{"formula": "CsCl-type PdIn", "case": "+1.5% uniaxial strain along [111]", "xc": "r2SCAN meta-GGA", "lattice constant a [Å]": 3.273, "crystal density [g/cm³]": 10.48, "average nearest-neighbour interatomic distance [Å]": 2.822, "minimum first-shell distance around In [Å]": 2.822, "d_max from In to its first coordination shell [Å]": 2.871, "average lateral strain [%]": -0.471, "expt.": "unstrained PdIn (B2, Pm-3m): a = 3.249 Å"}
{"formula": "In3Al2As5", "sg": "R3m", "case": "at 1 GPa", "xc": "HSE06 hybrid DFT", "lattice constant a [Å]": 4.175, "unit-cell edge length c [Å]": 51.27, "crystal density [g/cm³]": 4.976, "average nearest-neighbour interatomic distance [Å]": 2.527, "minimum first-shell distance around As [Å]": 2.440, "d_max from As to its first coordination shell [Å]": 2.635}
{"formula": "ordered Cd0.5Hg0.5Se0.5Te0.5", "sg": "No. 160", "case": "+1% biaxial strain in the (0001) plane", "xc": "r2SCAN meta-GGA", "lattice constant a [Å]": 4.550, "unit-cell edge length c [Å]": 43.68, "crystal density [g/cm³]": 6.612, "average nearest-neighbour interatomic distance [Å]": 2.740, "minimum first-shell distance around Cd [Å]": 2.725, "d_max from Cd to its first coordination shell [Å]": 2.851}
{"formula": "BaPdSe2O6", "sg": "No. 15", "xc": "r2SCAN meta-GGA", "lattice constant a [Å]": 8.332, "b [Å]": 5.210, "unit-cell edge length c [Å]": 15.94, "crystal density [g/cm³]": 4.780, "average nearest-neighbour interatomic distance [Å]": 1.837, "lattice parameter β (conventional cell) [deg]": 91.29, "expt.": "a = 8.083, b = 5.221, c = 16.004 Å (single crystal, 293 K, single-crystal X-ray diffraction, on the paper's own axes)"}
{"formula": "TiNi2Al3", "sg": "No. 123", "xc": "r2SCAN meta-GGA", "lattice constant a [Å]": 2.854, "unit-cell edge length c [Å]": 9.686, "crystal density [g/cm³]": 5.184, "average nearest-neighbour interatomic distance [Å]": 2.534}
{"formula": "RhCoPd2As2", "sg": "No. 115", "xc": "r2SCAN meta-GGA", "lattice constant a [Å]": 3.779, "unit-cell edge length c [Å]": 6.154, "crystal density [g/cm³]": 9.913, "average nearest-neighbour interatomic distance [Å]": 2.400}
{"formula": "Ca2ZrSnN4", "sg": "P2/m", "case": "at 4 GPa", "xc": "HSE06 hybrid DFT", "lattice constant a [Å]": 5.683, "b [Å]": 3.262, "unit-cell edge length c [Å]": 5.878, "crystal density [g/cm³]": 5.602, "average nearest-neighbour interatomic distance [Å]": 2.275, "minimum first-shell distance around Ca [Å]": 2.428}
{"formula": "Ca2In4SO7", "sg": "No. 160", "xc": "r2SCAN meta-GGA", "lattice constant a [Å]": 6.687, "unit-cell edge length c [Å]": 16.33, "crystal density [g/cm³]": 5.384, "average nearest-neighbour interatomic distance [Å]": 2.228}
{"formula": "T′-La2CuO4", "sg": "I4/mmm", "case": "+2% biaxial strain in the (001) plane", "xc": "r2SCAN meta-GGA", "lattice constant a [Å]": 4.071, "unit-cell edge length c [Å]": 12.47, "crystal density [g/cm³]": 6.515, "average nearest-neighbour interatomic distance [Å]": 2.239, "minimum first-shell distance around Cu [Å]": 2.036, "d_max from Cu to its first coordination shell [Å]": 2.036, "expt.": "unstrained La2CuO4 (Cmce): density = 7.03 g/cm³ (single crystal, annealed in N2); unstrained La2CuO4 (tetragonal, I4/mmm): a = 3.814, c = 13.15 Å (tetragonal approximation of orthorhombic structure)"}
{"formula": "ordered Hf0.5Ti0.5O2", "sg": "No. 109", "case": "+1.2% uniaxial strain along [001]", "xc": "HSE06 hybrid DFT", "lattice constant a [Å]": 6.641, "unit-cell edge length c [Å]": 6.246, "crystal density [g/cm³]": 7.001, "average nearest-neighbour interatomic distance [Å]": 1.968, "minimum first-shell distance around O [Å]": 1.930, "d_max from O to its first coordination shell [Å]": 2.091, "expt.": "unstrained Hf0.5Ti0.5O2 (Pbcn): density = 7.21 g/cm³"}
{"formula": "Ba3MgAg2", "sg": "P4/mmm", "xc": "r2SCAN meta-GGA", "lattice constant a [Å]": 4.139, "unit-cell edge length c [Å]": 12.78, "crystal density [g/cm³]": 4.945, "average nearest-neighbour interatomic distance [Å]": 3.573, "mean Ba–neighbor distance (13 nearest neighbors) [Å]": 3.808}
{"formula": "In3Al2P2As3", "sg": "R3m", "case": "+1% biaxial strain in the (0001) plane", "xc": "HSE06 hybrid DFT", "lattice constant a [Å]": 4.177, "unit-cell edge length c [Å]": 50.56, "crystal density [g/cm³]": 4.468, "average nearest-neighbour interatomic distance [Å]": 2.507, "minimum first-shell distance around In [Å]": 2.557, "d_max from In to its first coordination shell [Å]": 2.633}
{"formula": "sodium gallate (NaGaO2)", "sg": "No. 166", "case": "+3% biaxial strain in the (0001) plane", "xc": "r2SCAN meta-GGA", "lattice constant a [Å]": 3.067, "unit-cell edge length c [Å]": 15.73, "crystal density [g/cm³]": 4.851, "average nearest-neighbour interatomic distance [Å]": 2.131, "minimum first-shell distance around Na [Å]": 2.380, "d_max from Na to its first coordination shell [Å]": 2.380, "expt.": "unstrained NaGaO2 (β-NaFeO2 type, Pna21): density = 3.91 g/cm³"}
{"formula": "TiV2Sb", "sg": "P42/mmc", "xc": "r2SCAN meta-GGA", "lattice constant a [Å]": 5.017, "unit-cell edge length c [Å]": 4.969, "crystal density [g/cm³]": 7.209, "average nearest-neighbour interatomic distance [Å]": 2.556}
{"formula": "Ni4Au", "sg": "No. 166", "case": "at 4 GPa", "xc": "r2SCAN meta-GGA", "lattice constant a [Å]": 2.604, "unit-cell edge length c [Å]": 30.71, "crystal density [g/cm³]": 11.93, "average nearest-neighbour interatomic distance [Å]": 2.456, "minimum first-shell distance around Ni [Å]": 2.419, "d_max from Ni to its first coordination shell [Å]": 2.719}
{"formula": "ordered In0.5Ga0.5S0.75Se0.25", "sg": "No. 156", "xc": "HSE06+D3", "lattice constant a [Å]": 3.759, "unit-cell edge length c [Å]": 16.42, "crystal density [g/cm³]": 4.499, "average nearest-neighbour interatomic distance [Å]": 2.458, "minimum first-shell distance around Ga [Å]": 2.381, "d_max from Ga to its first coordination shell [Å]": 2.459}